{"compound": "tetragonal Ba2TiRuO6", "space_group": "P4/mmm, #123", "system": "-1.5% biaxial strain in the (001) plane", "method": "WC", "remark": "doubtful", "maximum site-projected spin moment [Bohr magnetons]": 0.000}
{"compound": "Mo4IrPt3", "space_group": "Pmm2", "method": "PW91", "DOS near EF (about ±0.2 eV) [states/eV per atom]": 0.597}
{"compound": "tetragonal Sr2TiNbO6", "space_group": "P4/mmm, #123", "system": "-1.5% biaxial strain in the (001) plane", "method": "GGA-PBE", "lattice strain perpendicular to the (001) planes [%]": 0.898}
{"compound": "rhombohedral NaAg4Sb2", "space_group": "R-3m, #166", "system": "-1.5% uniaxial strain along [1-100]", "method": "GGA-PBEsol", "DOS near EF (about ±0.2 eV) [states/eV per atom]": 0.283, "strain energy per atom [meV atom⁻¹]": 0.750, "longitudinal stress in uniaxial tension (+) or compression (−) [GPa]": -0.775}
{"compound": "full-Heusler Co2MnGe", "method": "GGA-PBE", "DOS near EF (about ±0.2 eV) [states/eV per atom]": 0.331, "mean Fermi velocity ⟨vF⟩ [10⁵ m/s]": 5.014, "electron spin polarization in an energy window around EF [%]": 91.60, "maximum site-projected spin moment [Bohr magnetons]": 2.975, "expt.": "ordered moment 3.61 μB (for Mn, spin moment, neutron scattering)"}
{"compound": "CuPt-ordered Ga2PAs", "space_group": "R3m, #160", "method": "DFT-LDA", "mean atomic volume [A^3/atom]": 21}
{"compound": "orthorhombic PtNiSi2", "space_group": "Pmc21, #26", "system": "-2.25% biaxial strain in the (001) plane", "method": "GGA-PBE", "mean atomic volume [A^3/atom]": 13}
{"compound": "Cr2ZrO5", "space_group": "Cmcm", "method": "PBE+U", "length of lattice vector a [angstrom]": 3.951, "unit-cell parameter b [angstrom]": 9.898, "unit-cell parameter c [angstrom]": 10.21}
{"compound": "trigonal InAl7N8", "space_group": "P3m1, #156", "method": "GGA-PBEsol", "orientationally averaged effective hole mass (harmonic average) [m₀]": 0.804}
{"compound": "CsTlH2", "space_group": "R-3m", "method": "DFT-LDA", "remark": "doubtful: it includes the strain energy of another functional's geometry", "formation energy [eV/atom]": 0.0}
{"compound": "tetragonal WReO6", "space_group": "P4/mmm, #123", "method": "r²SCAN", "remark": "doubtful: it includes the strain energy of another functional's geometry", "formation energy [eV/atom]": -2.0}
{"compound": "Tl2AgTiF6", "space_group": "Fm-3m", "method": "GGA-PBE", "remark": "doubtful", "arithmetic mean of the Voigt and Reuss shear moduli [GPa]": 2.86, "E_VRH [GPa]": 8.18, "elastic constant C11 [GPa]": 29.34, "elastic constant C12 [GPa]": 13.71, "elastic constant C44 [GPa]": 1.23, "VRH Poisson's ratio": 0.428}
{"compound": "monoclinic MgCd5S3Te3", "space_group": "Pm, #6", "system": "+3.6% biaxial strain in the (001) plane", "method": "GGA-PBE", "remark": "doubtful", "strain energy per atom [meV atom⁻¹]": 17.24}
{"compound": "hexagonal BaAg5", "space_group": "P6/mmm, #191", "method": "GGA-PBEsol", "DOS near EF (about ±0.2 eV) [states/eV per atom]": 0.439}
{"compound": "cubic CuSe", "space_group": "F-43m, #216", "system": "on the lattice of CuS", "method": "GGA-PBEsol", "average distance from each atom to its closest neighbor [angstrom]": 2.221, "average nearest-neighbor distance at the 4-coordinate Se site [angstrom]": 2.221}
{"compound": "tetragonal Na2MgZnAs2", "space_group": "P-4m2, #115", "system": "-1% biaxial strain in the (001) plane", "method": "PET-MAD-S 1.6 (machine-learned potential)", "min. optical phonon freq. at Γ (imag. as negative) [cm^-1]": 109.5}
{"compound": "Fe8SiGe3", "space_group": "P-6m2", "system": "at 2.5 GPa", "method": "GGA-PBEsol", "calculated band gap [eV]": 0.0}
{"compound": "FeSi", "space_group": "P63/mmc", "system": "started as NiAs type", "method": "CHGNet 0.3.0 (machine-learned potential)", "mean atomic volume [A^3/atom]": 11}
{"compound": "D022 NbPd3", "system": "+1.6% biaxial strain in the (100) plane", "method": "vdW-DF-C09", "DOS near EF (about ±0.2 eV) [states/eV per atom]": 0.491, "mean Fermi velocity ⟨vF⟩ [10⁵ m/s]": 4.524}
{"compound": "tetragonal W3MoO12", "space_group": "P4/mmm, #123", "system": "+1% biaxial strain in the (001) plane, other dimensions held", "method": "GGA-PBEsol", "average distance from each atom to its closest neighbor [angstrom]": 1.910, "smallest first-neighbour distance of tungsten [angstrom]": 1.901, "largest W–ligand distance in the first coordination shell [angstrom]": 1.925}
{"compound": "CPb3", "space_group": "P-4m2", "method": "GGA-PBE", "DOS near EF (about ±0.2 eV) [states/eV per atom]": 0.523, "mean Fermi velocity ⟨vF⟩ [10⁵ m/s]": 6.344}
{"compound": "orthorhombic NbW3", "space_group": "Cmmm, #65", "system": "+3% biaxial strain in the (001) plane, other dimensions held", "method": "GGA-PBEsol", "DOS near EF (about ±0.2 eV) [states/eV per atom]": 0.422, "strain energy per atom [meV atom⁻¹]": 53.22, "mean in-plane normal stress in the tension-positive convention [GPa]": 16.80}
{"compound": "tetragonal ScAg2", "space_group": "I4/mmm, #139", "system": "+0.5% uniaxial strain along [110]", "method": "GGA-PBE", "remark": "without LO-TO splitting", "highest optical phonon frequency at Γ [cm^-1]": 203}
{"compound": "Ba2LaTaO6", "space_group": "R-3", "system": "+2% biaxial strain in the (0001) plane", "method": "GGA-PBE", "lattice strain perpendicular to the (0001) planes [%]": -1.724}
{"compound": "Mo6InS8", "space_group": "R-3", "system": "-0.75% biaxial strain in the (0001) plane", "method": "PET-OMat-S (machine-learned potential)", "mean atomic volume [A^3/atom]": 19}
{"compound": "orthorhombic HgZnF4", "space_group": "Cmmm, #65", "method": "DFT-LDA", "ρ_calc [g/cc]": 7.014, "average distance from each atom to its closest neighbor [angstrom]": 2.035, "length of lattice vector a [angstrom]": 6.993, "unit-cell parameter b [angstrom]": 7.077, "unit-cell parameter c [angstrom]": 3.272, "average nearest-neighbor distance at the 6-coordinate Hg site [angstrom]": 2.271}
{"compound": "TaMoSe4", "system": "sheet, -1.5% uniaxial strain in its plane, at right angles to a shortest lattice vector", "method": "PET-MAD-S 1.6 (machine-learned potential)", "strain energy per atom [meV atom⁻¹]": 1.939, "σ2D (uniaxial, tensile positive) [N/m]": -1.225}
{"compound": "ferroelectric LiTaO3", "space_group": "R3c", "system": "+0.75% uniaxial strain along [11-20]", "method": "HSE06@PBE", "calculated Eg^dir [eV]": 5.625, "expt.": "unstrained LiTaO3 (R3c): smallest direct gap 4.9 eV (298 K)"}
{"compound": "orthorhombic ZrTiSe4", "space_group": "Cmmm, #65", "method": "HSE03", "calculated Eg^dir [eV]": 0.224}
{"compound": "rhombohedral La2PbSnO6", "space_group": "R-3, #148", "method": "DFT-LDA", "elastic constant C13 [GPa]": 44.13, "elastic constant C33 [GPa]": 123.0, "elastic constant C44 [GPa]": 32.53, "VRH Poisson's ratio": 0.315, "longitudinal sound speed in the polycrystalline material [km s⁻¹]": 4.515, "polycrystalline transverse sound velocity [km s⁻¹]": 2.345}
{"compound": "cubic Zr4Se3S", "space_group": "Pm-3m, #221", "method": "rev-vdW-DF2", "remark": "doubtful", "DOS near EF (about ±0.2 eV) [states/eV per atom]": 0.788}
{"compound": "beta-Sn3N4", "method": "PET-MAD-S 1.6 (machine-learned potential)", "compression modulus [GPa]": 116, "expt.": "Sn3N4 (Fd-3m): bulk modulus 158 GPa (powder, high-pressure X-ray diffraction in argon)"}